When tetragonal Pd2CaAs2 (space group I4/mmm) (-1.5% biaxial strain in the (001) plane) is calculated with PBEsol (remark: without LO-TO splitting), the top zone-centre optical mode is 253 cm^-1.
When trigonal NiIr2Ru (space group P3m1) is calculated with PBEsol (remark: without LO-TO splitting), the top zone-centre optical mode is 267 cm^-1.
When Mg2Bi (space group I4/mmm) is calculated with SevenNet-l3i5 (machine-learned potential) (remark: without LO-TO splitting), the top zone-centre optical mode is 220 cm^-1.
When Heusler SnCuRh2 (+3.6% biaxial strain in the (001) plane, other dimensions held) is calculated with PBEsol (remark: without LO-TO splitting), the top zone-centre optical mode is 183 cm^-1.
When trigonal BiAuS2 (space group P3m1) is calculated with PET-OMat-S (machine-learned potential) (remark: without LO-TO splitting), the top zone-centre optical mode is 271 cm^-1.
We ran r2SCAN+D3(BJ) on B1 tin monocarbide (remark: without LO-TO splitting) and found that its top zone-centre optical mode is 286 cm^-1.
We ran PET-MAD-S 1.6 (machine-learned potential) on tetragonal tantalum tetratelluride (space group P4/mcc) (-2.4% biaxial strain in the (001) plane) (remark: without LO-TO splitting) and found that its top zone-centre optical mode is 168 cm^-1.
We ran PET-OMat-S (machine-learned potential) on tetragonal NiFeCa2O6 (space group P4/mmm) (remark: without LO-TO splitting) and found that its top zone-centre optical mode is 614 cm^-1.
We ran MACE-MPA-0 (machine-learned potential) on cubic ReO3 (space group Pm-3m) (+2% uniaxial strain along [001]) (remark: without LO-TO splitting) and found that its top zone-centre optical mode is 691 cm^-1.
When tetragonal Pd2CaP2 (space group I4/mmm) is calculated with PET-OMat-S (machine-learned potential) (remark: without LO-TO splitting), the top zone-centre optical mode is 425 cm^-1.
We ran MACE-MPA-0 (machine-learned potential) on Mn2CoNiGe2 (space group P-6m2) (remark: without LO-TO splitting) and found that its top zone-centre optical mode is 272 cm^-1.
When RbYAg8 (space group C2/m) is calculated with PBE (remark: without LO-TO splitting), the top zone-centre optical mode is 158 cm^-1.
When trigonal silver aluminum ditelluride (space group P-3m1) (-1.5% biaxial strain in the (0001) plane) is calculated with PBE (remark: without LO-TO splitting), the top zone-centre optical mode is 268 cm^-1.
We ran r2SCAN on Hg2Zn2S3Se (space group P3m1) (remark: without LO-TO splitting) and found that its top zone-centre optical mode is 328 cm^-1.
We ran LDA on rhombohedral Bi2Se3 (space group R-3m) (remark: without LO-TO splitting) and found that its top zone-centre optical mode is 180 cm^-1. Experimentally, it has a highest zone-centre phonon of 177.7 cm⁻¹ (4 K, Raman scattering).
When tetragonal Ni2SrAs2 (space group I4/mmm) (+3% biaxial strain in the (001) plane, other dimensions held) is calculated with RPBE (remark: without LO-TO splitting), the top zone-centre optical mode is 198 cm^-1.
When monoclinic PtSnS4 (space group C2/m) (+3% biaxial strain in the (001) plane) is calculated with PBE+D3(BJ) (remark: without LO-TO splitting), the top zone-centre optical mode is 328 cm^-1.
We ran EAM (force field) on cubic AlMoTaTi (space group F-43m) (remark: without LO-TO splitting) and found that its top zone-centre optical mode is 269 cm^-1.
We ran PET-OMat-S (machine-learned potential) on orthorhombic GaInNAs (space group Pmm2) (remark: without LO-TO splitting) and found that its top zone-centre optical mode is 423 cm^-1.
When fluorite-type cobalt disilicide is calculated with r2SCAN (remark: without LO-TO splitting), the top zone-centre optical mode is 348 cm^-1.
We ran PET-OMAD-S (machine-learned potential) on Mg3ZnO4 (space group Pm-3m) (+1.2% shear strain between [001] and [110]) (remark: without LO-TO splitting) and found that its top zone-centre optical mode is 522 cm^-1.
We ran MACE-MPA-0 (machine-learned potential) on orthorhombic ordered Ge0.5Sn0.5V2C2 (space group Imm2) (remark: without LO-TO splitting) and found that its top zone-centre optical mode is 546 cm^-1.
When ScGaN2 (space group P3m1) (on the lattice of ScAlN2) is calculated with PBEsol (remark: without LO-TO splitting), the top zone-centre optical mode is 641 cm^-1.
When trigonal YLa5O9 (space group P3m1) is calculated with MACE-MPA-0 (machine-learned potential) (remark: without LO-TO splitting), the top zone-centre optical mode is 503 cm^-1.
When orthorhombic Al2GaAs3 (space group Cmcm) is calculated with PET-OMat-S (machine-learned potential) (remark: without LO-TO splitting), the top zone-centre optical mode is 336 cm^-1.
We ran PBE on orthorhombic TiSrSi2 (space group Pmc2_1) (remark: without LO-TO splitting) and found that its top zone-centre optical mode is 394 cm^-1.
When HgZnSeTe (space group R3m) (+2.4% biaxial strain in the (0001) plane) is calculated with PET-OMAD-S+D3(BJ) (machine-learned potential) (remark: without LO-TO splitting), the top zone-centre optical mode is 214 cm^-1.
When rhombohedral HgPbSe2 (space group R3m) is calculated with PBE+D3 (remark: without LO-TO splitting), the top zone-centre optical mode is 172 cm^-1.
We ran PET-OMat-S+D3(BJ) (machine-learned potential) on Al5PAs4 (space group Cm) (remark: without LO-TO splitting) and found that its top zone-centre optical mode is 423 cm^-1.
When orthorhombic In3AsSb2 (space group Imm2) is calculated with PBE (remark: without LO-TO splitting), the top zone-centre optical mode is 197 cm^-1.
We ran rigid-ion Morse (force field) on orthorhombic ordered Sn0.5Ge0.5O2 (space group Cmmm) (+1.5% shear strain between [100] and [001]) (remark: without LO-TO splitting) and found that its top zone-centre optical mode is 918 cm^-1.
We ran GFN1-xTB (tight binding) on rhombohedral Al3Ga4As7 (space group R3m) (remark: without LO-TO splitting) and found that its top zone-centre optical mode is 357 cm^-1.